Within HSE06@PBE, InAl3P2As2 [Pmm2] (pressure: 1 GPa) is found to have a calculated band gap of 1.77 eV. Ba2ZrTiO6 [P4/mmm] was studied in HSEsol, where its calculated band gap equals 3.68 eV. In experiments on Ba2ZrTiO6 (alloy, Pm-3m), the band gap is 3.3 eV (diffuse reflectance).